Computed values

Li2MgCdAs2 (space group P-4m2) was studied in PBEsol+D3(BJ), where its mean atomic volume equals 18.9 Å³ per atom.

In2BiSe (space group R-3m) was studied in DFT-r2SCAN, where its mean atomic volume equals 27.9 Å³ per atom.

Co6 Ge4 Pt1 (space group P3m1, No. 156) (biaxial ε<sub>∥</sub> = -1.5%, (0001) plane) was studied in PET-OMat-S (machine-learned potential), where its mean atomic volume equals 13.2 Å³ per atom.

YbFCl (space group P4/nmm) (at 12 GPa) was studied in DFT-HSE06 (remark: doubtful: two programs disagree under PBEsol), where its mean atomic volume equals 14.1 Å³ per atom.

Al3 As4 Ga4 N3 (space group Imm2, No. 44) (biaxial ε<sub>∥</sub> = +2%, (010) plane) was studied in DFT-r2SCAN, where its mean atomic volume equals 17.4 Å³ per atom.

CuCdZn2O4 (space group P3m1) was studied in DFT-PBEsol (remark: doubtful), where its mean atomic volume equals 12.7 Å³ per atom.

Within DFT-PBEsol, Hf4 Ni3 (space group P6/mmm, No. 191) is found to have a mean atomic volume of 15.9 Å³ per atom.

Within MACE-MPA-0 (machine-learned potential), Ag1 Sc4 Zr1 (space group P4/mmm, No. 123) is found to have a mean atomic volume of 23.2 Å³ per atom.

Within DFT-PBEsol, Hf3 Mg1 N4 (space group I4/mmm, No. 139) (+2.25% [001] uniaxial strain) is found to have a mean atomic volume of 11.2 Å³ per atom.

Within rev-vdW-DF2, Mn1 N2 Se2 (space group P-3m1, No. 164) (biaxial ε<sub>∥</sub> = +1.5%, (0001) plane) is found to have a mean atomic volume of 21.0 Å³ per atom.

Within DFT-HSE06, Al1 Nb2 W12 (space group I4/m, No. 87) is found to have a mean atomic volume of 16.0 Å³ per atom.

Within MACE-MPA-0 (machine-learned potential), Co3 Nb1 Ru1 Ta1 (space group R3m, No. 160) is found to have a mean atomic volume of 13.5 Å³ per atom.

Experimentally, unstrained W (Pm-3n) has a volume of 16.42 Å³/atom (diffraction). Within EAM (force field), beta-W (+1% [111] uniaxial strain) is found to have a mean atomic volume of 15.3 Å³ per atom.

Within DFT-HSE06, Ni1 Pd1 Pt1 Si2 (space group Pmc2<sub>1</sub>, No. 26) (biaxial ε<sub>∥</sub> = +2.4%, (100) plane) is found to have a mean atomic volume of 13.4 Å³ per atom.

Within DFT-PBEsol, Zr3Ni4Ge2Si2 (space group Immm) (+2% biaxial strain in the (010) plane) is found to have a mean atomic volume of 14.7 Å³ per atom.

In experiments on YPd3 (Pm-3m), the volume is 16.89 Å³/atom (diffraction). Within DFT-PBEsol, AuCu3-type YPd<sub>3</sub> is found to have a mean atomic volume of 16.7 Å³ per atom.